Simulation summary

| Compound | Space group | Case | Theory | Remark | Result | experiment |
|---|---|---|---|---|---|---|
| tungsten sulfide (WS2) | P63/mmc | two-dimensional (2D) nanosheet, 1 layer | HSE06@PBE | - | E_vac − E_CBM 3.4 eV | WS2 (R3m): electron affinity = 3.62 eV (film, 1 layer, inverse photoemission with UPS) |
| monoclinic Ga2O3 (100) | - | 17.9 Å film | revPBE | - | E_vac − E_CBM 4.6 eV | electron affinity = 4 eV (single crystal, (100) face, photoemission spectroscopy) |
| rubidium gold iodide (RbAuI3) | C2/m | (100) facet, 17.6 Å film | r2SCAN meta-GGA | - | average nearest-neighbour interatomic distance 2.857 Å; separation of the film's two opposite outermost atomic planes 17.35 Å; shortest nearest-neighbor distance 2.591 Å | - |
| Fe3Al | Fm-3m | (110) surface, 4.1 Å film | DFT-LDA | - | magnetic moment 1.7 μB/atom | - |
| quartz-type GeO2 | - | N_O, 16.7% N | HSE06@PBE | doubtful | theoretical maximum bandgap in the neighbourhood of the Fermi energy 2.795 eV | undoped GeO2 (hexagonal, quartz type, P3121): band gap = 6.6 eV |
| low cristobalite (SiO2) | - | (001) facet, 8.8 Å film | r2SCAN+D4 | - | E_vac − E_CBM 4.1 eV | SiO2 (phase not stated): electron affinity = 0.9 eV |
| ordered WS1.5Se0.5 | Cm | two-dimensional (2D) nanosheet, 2 layers | HSE06@PBE | doubtful | VBM depth below vacuum 5.3 eV | - |
| InBiPBr | - | two-dimensional (2D) nanosheet, under +2% of biaxial strain in its plane | DFT (PBEsol) | doubtful | VBM depth below vacuum 4.9 eV | - |